First-principles data

RbTlCuAuI4 (C2); HSE06; wavenumber of the lowest-lying optical phonon at the Brillouin zone centre (negative if imaginary): 18.97 cm-1
NbMoPd (P4/nmm), -2% biaxial strain in the (001) plane; r2SCAN (remark: without LO-TO splitting); highest phonon wavenumber at q = 0 (without LO–TO splitting): 278 cm-1
In4AlP4Sb (Imm2), +0.75% uniaxial strain along [010]; HSE06; theoretical minimum direct band gap: 1.028 eV; E(ε) − E(0): 0.427 meV atom⁻¹; axial stress under uniaxial loading (tensile positive): 0.694 GPa
WTa<sub>3</sub> (Immm); PET-OMAD-S (machine-learned potential); V/N: 17.0 Å³ per atom
HfNb<sub>3</sub>S<sub>6</sub> (R-3); LDA (remark: doubtful: it includes the strain energy of another functional's geometry); formation energy: -1.27 eV per atom
L12 Fe3Pt (Pm-3m), -1.2% biaxial strain in the (110) plane; TM; DOS near E<sub>F</sub> (about ±0.2 eV): 0.975 states/eV per atom; average Fermi velocity: 3.265 10⁵ m/s; spin polarization near the Fermi level: -61.39 %; maximum local spin moment: 2.752 Bohr magnetons; E(ε) − E(0): 0.752 meV atom⁻¹; average of the two in-plane principal stresses (tension taken as positive): -1.548 GPa [observed: unstrained Fe3Pt (Cu3Au type, Pm-3m): ordered moment 2.7 μB (for Fe, 4.2 K, atomically ordered)]
Ti<sub>4</sub>BN<sub>3</sub> (R-3m); LDA; DOS near E<sub>F</sub> (about ±0.2 eV): 0.360 states/eV per atom
HfAuZn<sub>2</sub> (Fm-3m); rSCAN; V/N: 16.2 Å³ per atom
Ir2CoNi (C2/m); N12; net magnetization: 0.50 μB per atom
Cd<sub>3</sub>Zn<sub>2</sub>Se<sub>2</sub>Te<sub>3</sub> (R3m), -0.75% biaxial strain parallel to (0001); Stillinger-Weber (force field); E(ε) − E(0): 0.959 meV atom⁻¹; average of the two in-plane principal stresses (tension taken as positive): -0.701 GPa
RbHgGaF6 (P312); PBEsol; wavenumber of the lowest-lying optical phonon at the Brillouin zone centre (negative if imaginary): 43.91 cm-1; direction-averaged optical dielectric constant: 2.231; directionally averaged long-wavelength refractive index: 1.494; n<sub>e</sub> − n<sub>o</sub>: -0.112
KSr<sub>2</sub>SbO (P4/mmm); LDA; hole effective mass m<sub>h</sub>* harmonically averaged over directions: 0.236 m_0
Sn<sub>5</sub>Ge<sub>2</sub>Pb<sub>3</sub> (Imm2); BEEF-vdW; formation energy: 0.14 eV per atom
ScPd4AlGa2 (P4/mmm); OFR2; DOS near E<sub>F</sub> (about ±0.2 eV): 0.422 states/eV per atom
Ba<sub>10</sub>SbP<sub>7</sub> (C2); HSE06 (remark: doubtful: it includes the strain energy of another functional's geometry); mixing energy relative to Ba<sub>5</sub>P<sub>4</sub> and Ba<sub>5</sub>Sb<sub>4</sub> in the Cmce structure: 18.07 meV atom⁻¹
columbite magnesium niobate; r2SCAN; a: 14.22 Å; lattice parameter b: 5.716 Å; lattice constant c: 5.028 Å; theoretical density: 4.975 g cm⁻³; mean distance to the closest neighbouring atom: 1.891 Å; smallest separation between any niobium atom and another atom: 1.803 Å [observed: a = 14.188, b = 5.7, c = 5.033 Å (diffraction, on the paper's own axes), density 4.99 g/cm³ (magnocolumbite)]